DFT results

BaIn2Te4, nanosheet, on the lattice of BaBi2Te4 by DFT-PBEsol -> ionization potential 5.8 eV
hcp Co, at 6 GPa by DFT (LDA) -> volume 10 Å³ per atom [experiment: Co (P63/mmc) at ambient pressure: volume 11.07 Å³/atom (diffraction)]
Lu2GaAlS5O in Cm, #8 by HSE06@PBE -> calculated band gap 2.0 eV
ordered Zr2Al0.5In0.5N in P-6m2, #187 by PET-OMAD-S (machine-learned potential) -> volume 17 Å³ per atom
SiC in P3m1, #156 by GLLB-SC -> calculated smallest direct gap 4.110 eV [experiment: SiC (3C, F-43m): smallest direct gap 6.0 eV (298 K)]
Ir2B3 in C2/m, #12 by DFT-PBE -> density of states within about 0.2 eV of the Fermi level 0.314 states/eV per atom
In2SbBi in P4mm, #99 by PBE+D3(BJ) -> energy of formation 0.0 eV per atom
MnFe2BGe in I4/mcm by DFT-PBE -> largest spin moment on one atom 2.660 μB
BaSrTiSnO6 in F-43m, #216, -4.5% biaxial strain in the (001) plane by DFT (LDA) -> calculated smallest direct gap 3.392 eV
cubic KCdF3 by WC -> mean electron mass 0.45 electron masses
InAuB2C2 in P-3m1, #164 by MACE-MPA-0 (machine-learned potential) (remark: doubtful: it includes the strain energy of another functional's geometry) -> energy of formation 0.4 eV per atom
GeTi2O6 in C2, #5 by DFT-PBEsol (remark: without LO-TO splitting) -> top optical phonon 953 cm⁻¹
K2AgF4 in I4/mmm by PET-MAD-S 1.6 (machine-learned potential) -> lowest optical phonon at the zone centre (negative if imaginary) 53.29 cm⁻¹
Mn2Ni2N in Cmmm, #65, at 6 GPa by DFT-PBE -> volume 10 Å³ per atom
SnSe2, sheet, -1.2% uniaxial strain in its plane, at right angles to a shortest lattice vector by DFT-PBE -> ionization potential 6.0 eV
Hf3Nb3Al2C4 in P3m1, #156, at 4 GPa by DFT-PBEsol -> volume 14 Å³ per atom
ordered BaZr0.5Ti0.5O3 in P4/mmm, #123, +2% uniaxial strain along [001] by DFT-PBEsol -> energy relative to the unstrained cell 4.164 meV/atom, uniaxial stress, positive in tension 5.012 GPa
orthorhombic LiMgN, -3% biaxial strain in the (100) plane by PBE0@PBE -> calculated smallest direct gap 4.032 eV [experiment: unstrained LiMgN (alloy, Fm-3m): band gap 3.3 eV]
C15 HfZn2 by rev-vdW-DF2 -> volume 16 Å³ per atom [experiment: volume 16.34 Å³/atom (diffraction)]
Ga2AlSbN2As2 in P3m1 by MACE-MPA-0 (machine-learned potential) -> bulk modulus 61 GPa
NbW3S2Se6 in P3m1, #156, +3.6% biaxial strain in the (0001) plane by rev-vdW-DF2 -> calculated band gap 0.0 eV
LaAlO3 in P3m1, #156 by SevenNet-l3i5+D3(BJ) (machine-learned potential) (remark: doubtful: the cell is unstable against strain in DFT) -> elastic constant C11 150.6 GPa, elastic constant C12 134.6 GPa, elastic constant C13 57.17 GPa, elastic constant C33 87.23 GPa, elastic constant C44 40.64 GPa
Sn2CGe in Pmm2, #25, at 1.5 GPa by DFT-PBEsol -> longest distance from C to its first shell of neighbours 1.971 Å, change in volume -2.064 %
Ru2FeNi in C2/m, #12, +1.2% biaxial strain in the (001) plane by DFT-PBEsol -> density of states within about 0.2 eV of the Fermi level 1.205 states/eV per atom, mean Fermi velocity 3.420 10⁵ m/s, spin polarisation near the Fermi level -7.44 %, largest spin moment on one atom 2.110 μB, energy relative to the unstrained cell 4.291 meV/atom, mean in-plane stress, positive in tension 4.795 GPa
K5AgTe3 in P-62m by DFT-PBE -> volume 45 Å³ per atom
ordered Ga0.625Al0.375As0.5Sb0.5 in Cm, #8 by DFT (LDA) -> lattice constant a 28.10 Å, lattice constant b 4.126 Å, lattice constant c 7.147 Å, density 5.040 g/cm³, mean distance to the nearest neighbour 2.495 Å, β of the conventional cell 104.7 °
Zn2NCl in P3m1, #156, -1% biaxial strain in the (0001) plane by DFT (LDA) -> volume 15 Å³ per atom
ordered Ge0.5Si0.5O2 in Ima2, #46 by DFT-PBE -> volume 21 Å³ per atom
ordered Ge0.3125Si0.6875 in Pm, #6, -0.5% biaxial strain in the (001) plane by DFT-PBE -> volume 21 Å³ per atom
GeSb2SeTe3 in Cm, #8, -3% biaxial strain in the (010) plane by rev-vdW-DF2 -> longest distance from Te to its first shell of neighbours 3.207 Å, strain normal to the (010) plane 1.921 %
Ga2AlBN4 in P3m1, #156, at 8 GPa by HSE06@PBE -> calculated band gap 4.7 eV
ordered Hf0.25Zr0.75O2 in Amm2, #38 by PBE0@PBE -> calculated smallest direct gap 6.969 eV